[HSE06+D3] orthorhombic europium manganite: polycrystalline shear modulus G = 81.9 GPa, isotropic modulus of elasticity E = 212 GPa, ν_iso = 0.293, C11 = 205 GPa, C12 = 144 GPa, C13 = 108 GPa
[RPBE] neighborite (sodium magnesium trifluoride): polycrystalline shear modulus G = 37.6 GPa, isotropic modulus of elasticity E = 93.2 GPa, ν_iso = 0.239, C11 = 113 GPa, C12 = 34.9 GPa, C13 = 36.9 GPa [experimental value: shear modulus = 46.7 GPa (orthorhombic perovskite, single crystal, 298 K, isotropic average)]
[OFR2] rocksalt ytterbium(III) phosphide: polycrystalline shear modulus G = 44.8 GPa, isotropic modulus of elasticity E = 113 GPa, ν_iso = 0.263, C11 = 192 GPa, C12 = 23.3 GPa, C13 = 23.3 GPa [experimental value: C11 = 270.3 GPa (NaCl structure, single crystal, Brillouin scattering), C12 = 150.4 GPa (NaCl structure, single crystal, Brillouin scattering)]
[r²SCAN+rVV10] bcc elemental potassium: polycrystalline shear modulus G = 1.32 GPa, isotropic modulus of elasticity E = 3.53 GPa, ν_iso = 0.336, C11 = 4.2 GPa, C12 = 3.3 GPa, C13 = 3.3 GPa [experimental value: shear modulus = 1.3 GPa (bcc), Young's modulus = 3.53 GPa (bcc, 90 K), Poisson's ratio = 0.35 (bcc, polycrystal, derived from measured elastic moduli), C11 = 3.72 GPa (295 K), C12 = 3.14 GPa (bcc, single crystal, 298 K)]
[DFT-HSE06] α-elemental tin: polycrystalline shear modulus G = 27.2 GPa, isotropic modulus of elasticity E = 67.6 GPa, ν_iso = 0.241, C11 = 69.5 GPa, C12 = 30.5 GPa, C13 = 30.5 GPa [experimental value: C11 = 69.1 GPa (α (diamond cubic)), C12 = 29.3 GPa (inelastic neutron scattering); Sn (I41/amd): Young's modulus = 55 GPa (polycrystal, rolled), Poisson's ratio = 0.36; Sn (tetragonal, I41/amd): shear modulus = 20.4 GPa (polycrystal)]
[vdW-DF3-opt2] gallium monoarsenide: polycrystalline shear modulus G = 41.3 GPa, isotropic modulus of elasticity E = 102 GPa, ν_iso = 0.235, C11 = 102 GPa, C12 = 45.2 GPa, C13 = 45.2 GPa [experimental value: shear modulus = 46.6 GPa, Young's modulus = 124 GPa, Poisson's ratio = 0.24, C11 = 118.77 GPa (β-ZnS type, single crystal, 298 K), C12 = 53.8 GPa (cubic, single crystal)]
[RPBE] barium zinc fluoride [Cmc21]: polycrystalline shear modulus G = 19.0 GPa, isotropic modulus of elasticity E = 50.4 GPa, ν_iso = 0.328, C11 = 98.2 GPa, C12 = 34.2 GPa, C13 = 51.0 GPa
[vdW-DF2] β-brass (CuZn): polycrystalline shear modulus G = 17.2 GPa, isotropic modulus of elasticity E = 48.2 GPa, ν_iso = 0.398, C11 = 80.4 GPa, C12 = 77.4 GPa, C13 = 77.4 GPa [experimental value: shear modulus = 36.9 GPa (298 K, Hill average of single-crystal elastic constants, ultrasonic), Poisson's ratio = 0.356 (298 K, adiabatic, Hill average of single-crystal elastic constants, ultrasonic), C11 = 129.1 GPa (experiment), C12 = 109.1 GPa (beta-brass, single crystal, 298 K, ultrasonic pulsing); CuZn (bcc): Young's modulus = 98.067 GPa (polycrystal)]